First-principles data

Within DFT-r2SCAN, CsZn4P2As (space group No. 123) is found to have a bulk modulus K of 42 GPa.

Within PET-OMAD-S (machine-learned potential), Al6N5Sb (space group No. 146) is found to have a polycrystalline shear modulus in the Voigt-Reuss-Hill approximation of 74.70 GPa, a VRH Young's modulus of 191.1 GPa, an elastic constant C11 of 258.2 GPa, an elastic constant C12 of 102.0 GPa, an elastic constant C13 of 75.78 GPa and an elastic constant C33 of 272.5 GPa.

Within DFT-r2SCAN, Ti9Cd3CN2 (space group No. 164) is found to have an average volume per atom of 14.7 Å3/atom.

Within r²SCAN-L, Nb3Cu (space group Pm-3n) is found to have an average volume per atom of 16.7 Å3/atom.

Within r²SCAN+D3(BJ), C16H11IO (space group No. 1) (1 GPa) is found to have a cell length a of 3.855 Å, a unit-cell edge length b of 7.026 Å, a cell length c of 11.62 Å, a density of 1.990 g/cc, a nearest-neighbor distance averaged over all atoms of 1.180 Å and a shortest bond length from C to its first coordination sphere of 1.077 Å.

LaCr2AlO6 (space group R3) was studied in DFT-PBEsol (remark: not the ground state), where its polycrystalline shear modulus in the Voigt-Reuss-Hill approximation equals 89.98 GPa, its VRH Young's modulus equals 233.7 GPa, its elastic constant C11 equals 329.3 GPa, its elastic constant C12 equals 143.3 GPa, its elastic constant C13 equals 130.7 GPa and its elastic constant C33 equals 281.8 GPa.

Within DFT-r2SCAN, InB4AsPSb3 (space group P1) is found to have a formation energy from the elements of 0.29 eV per atom.

Within DFT-PBEsol, Al4SbSe3 (space group No. 139) is found to have an average volume per atom of 20.5 Å3/atom.

epsilon-tantalum mononitride (space group No. 189) (uniaxial strain ∥ [1-100]: +3%) was studied in DFT-r2SCAN, where its average volume per atom equals 11.6 Å3/atom. When unstrained TaN (P-62m) is measured, the volume is 11.34 Å³/atom (diffraction).

Y2VAsO8 (space group I-4) was studied in AM05, where its theoretical minimum direct band gap equals 3.039 eV.

Within DFT-r2SCAN, caesium hexafluorosilicate (space group No. 225) (at the lattice parameters of Cs2GeF6) is found to have a lowest q = 0 optical phonon frequency ν_opt (minus sign if imaginary) of 60.70 1/cm, a ⟨ε_∞⟩ of 1.935, a directionally averaged long-wavelength refractive index of 1.391 and a linear birefringence (e-ray index minus o-ray index) of 0.000. Experiment gives unstrained Cs2SiF6 (cubic, Fm-3m) a refractive index of 1.391 (at 589 nm).

C4N5Se3 (space group No. 2) was studied in HSE06+D3(BJ), where its formation energy from the elements equals 0.54 eV per atom.

Within SCAN, Ta5Al (space group Cmmm) (remark: doubtful: it includes the strain energy of another functional's geometry) is found to have a formation energy from the elements of -0.08 eV per atom.

Within PET-MAD-S 1.6 (machine-learned potential), V10Si6C (space group No. 162) is found to have an average volume per atom of 12.3 Å3/atom.

Cu4Cd2SnSiS2Se6 (space group Cm) (+3% uniaxial strain along [001], other dimensions held) was studied in r²SCAN0, where its theoretical minimum direct band gap equals 2.009 eV.

Na2TlPO4 (space group I-42m) was studied in LAK (remark: doubtful), where its reciprocal of the direction-averaged inverse hole effective mass equals 0.891 m0.

Within DFT-PBEsol, zircon-type lutetium vanadate (space group No. 141) (uniaxial strain ∥ [110]: -0.5%) is found to have a m_e* of 1.09 m0.

Within HLE17, Bi2WO6 (space group C2/m) is found to have a theoretical minimum direct band gap of 2.220 eV.

Hf2ZrTiSe8 (space group C2/m) was studied in rev-vdW-DF2, where its formation energy from the elements equals -1.28 eV per atom.

C4H10NO5Re (space group No. 29) (1.5 GPa) was studied in HSEsol+SOC, where its theoretical minimum direct band gap equals 5.187 eV.

Within DFT-PBEsol, Ba4NiP (space group P2/m) is found to have a theoretical energy band gap of 0.00 eV.

Al3P2Sb (space group No. 71) (at the lattice parameters of Al3As2Sb) was studied in PBEsol+D3, where its theoretical energy band gap equals 0.00 eV.

Mg4Sn3 (space group Immm) (at 1.5 GPa) was studied in DFT-HSE06, where its theoretical energy band gap equals 0.00 eV.

Within DFT-r2SCAN, Ni2AuAl (space group No. 216) is found to have a density of states N(E) averaged over approximately E_F ± 0.2 eV of 0.585 states/eV per atom and a mean Fermi speed of 5.536 10⁵ m/s.